Sn2CaO5 in Cmcm
functional: DFT (r2SCAN)
volume: 14.2 Å³/atom

ZrCuS2 in P3m1
functional: DFT (r2SCAN)
volume: 18.1 Å³/atom

SnBrF in Cmce
functional: r2SCAN+rVV10
density: 5.22 g/cm³
energy above competing phases: 9 meV/atom
cohesive energy: 3.59 eV/atom

SbPO4 in P2_1/m
functional: rev-vdW-DF2
density: 4.38 g/cm³
energy above competing phases: -70 meV/atom
experiment: density = 4.45 g/cm³ (X-ray density)

B2 ZnTe
functional: r2SCAN+rVV10, for the best-conducting or the mean polarisation
energy of the lowest plasmon for the best-conducting or the mean polarisation: 16.42 eV

Y4C4I3 in C2/m
functional: r2SCAN+rVV10
spin polarisation of the current, negative for the minority spin: 0.0 %
root-mean-square Fermi velocity: 6.22 10⁵ m/s
lowest plasma frequency of any direction: 0.19 eV
resistivity times mean free path: 38.2 10⁻¹⁶ Ω m²
resistivity times mean free path, along the best axis: 15.7 10⁻¹⁶ Ω m²
highest plasma frequency of any direction: 4.55 eV

cubic Laves phase Pd2Sr
functional: DFT (r2SCAN)
share of sunlight that a flat surface absorbs: 45 %
plasmonic quality −ε1/ε2 at 633 nm: 0.04
reflectance at 633 nm: 57 %
transmittance of daylight through a film 10 nm thick: 25 %
contrast of the reflectance between polarisations at 633 nm: 0 points
ratio of the second-greatest to the greatest of the three principal plasma energies: 1

MgTe in F-43m
functional: GW (G₀W₀@r2SCAN)
calculated band gap: 4.13 eV
experiment: band gap = 3.5 eV (quoted in the Experimental column of Table 1)

AgCsCl2 in R-3m
functional: hybrid DFT (HSE06)
calculated least direct gap: 4.13 eV

PdTeSe in P213
functional: DFT (r2SCAN)
volume: 22.6 Å³/atom

Hg2AsF3 in R-3m
functional: r2SCAN+rVV10
magnetic moment: 0.00 μB/atom

Ca2BeAs2 in Ibam
functional: DFT (r2SCAN)
density: 3.64 g/cm³
energy above competing phases: -54 meV/atom
cohesive energy: 3.87 eV/atom

K2TiCl6 in I4/m
functional: DFT (r2SCAN)
electronic permittivity by r2SCAN: 3.32

Hf3K2Se6 in C2/m
functional: r2SCAN+rVV10, from the optical spectrum
plasma energy of the free electrons: 3.33 eV

TbNi2Sn in Fm-3m
functional: PBEsol, at 300 K with vibrations
volume at 300 K with vibrations by PBEsol: 16.66 Å³ per atom

RuCeC2 in Cmcm
functional: DFT (r2SCAN)
density: 8.24 g/cm³
energy above competing phases: -42 meV/atom
cohesive energy: 6.68 eV/atom
states at Fermi level: 0.50 per eV per atom

GaIr5Mg2B2 in P4/mbm
functional: DFT (r2SCAN)
magnetic moment: 0.00 μB/atom

perovskite NiCaH3
functional: r2SCAN, from the Fermi surface
mean plasma frequency: 5.26 eV

SbB5As4O20 in C2
functional: r2SCAN+rVV10
magnetic moment: 0.00 μB/atom

Na3H2(OH) in Cm
functional: DFT (r2SCAN)
formation energy: -0.76 eV/atom

CsCuF4 in P4/mmm, no spin
functional: r2SCAN+rVV10
formation energy: -2.20 eV/atom

Th2RuSi3 in Imm2
functional: r2SCAN+rVV10
formation energy: -0.81 eV/atom

Cs2PtCl4F in P4/mmm
functional: r2SCAN+rVV10 with independent particles and HSE06's gap, where absorption reaches 1 per μm
remark: 0.88 eV above the gap
photon energy at which absorption reaches 1 per μm: 2.66 eV

OsCaO3 in Cmcm
functional: DFT (r2SCAN)
formation energy: -1.98 eV/atom

NaZr2N3 in C2/m
functional: DFT (PBEsol)
volume: 12.2 Å³/atom

Mo3NaTe9 in Cm
functional: r2SCAN+rVV10
volume: 29.7 Å³/atom

BiPtBa4P in P4/mmm
functional: DFT (r2SCAN)
calculated band gap: 0.20 eV

Dion–Jacobson layered perovskite Ta3Sr2RbO10
functional: a calculation of effective masses (r2SCAN on HSE06's structure, without spin-orbit coupling)
mean hole mass: 3.62 mₑ
density-of-states mass of the electrons: 0.87 mₑ
electron mass in the lightest direction: 0.30 mₑ
electrons' distance to the next band at their edge: 0.64 eV
density-of-states mass of the holes: 8.40 mₑ
hole mass in the lightest direction: 2.47 mₑ

CsH in Pm-3m
functional: r2SCAN+rVV10
density: 4.17 g/cm³
energy above competing phases: -80 meV/atom
cohesive energy: 1.86 eV/atom
experiment: CsH (B1, Fm-3m): density = 3.4 g/cm³; CsH (Fm-3m): cohesive energy = 82 kcal/mol (atomization energy per formula unit)

Sn3O4 in P21/c
functional: hybrid DFT (HSE06)
calculated least direct gap: 2.82 eV
calculated band gap with spin-orbit coupling: 2.76 eV
density: 5.91 g/cm³
energy above competing phases: 14 meV/atom
experiment: Sn3O4 (P21/c): band gap = 2.46 eV (powder, nanostructure, UV-vis diffuse reflectance)

TiHf2Sb in I-42m
functional: DFT (r2SCAN)
spin polarisation of the current, negative for the minority spin: 0.0 %
lowest plasma frequency of any direction: 1.40 eV
highest plasma frequency of any direction: 1.63 eV
resistivity times mean free path: 38.6 10⁻¹⁶ Ω m²
resistivity times mean free path, along the best axis: 32.7 10⁻¹⁶ Ω m²
resistivity times mean free path, along the worst axis: 42.4 10⁻¹⁶ Ω m²

BaPtF6 in R-3, temperature: 300
functional: Boltzmann equation in r2SCAN
mean lattice thermal conductivity at 300 K by the Boltzmann equation in r2SCAN: 2.66 W/(m K)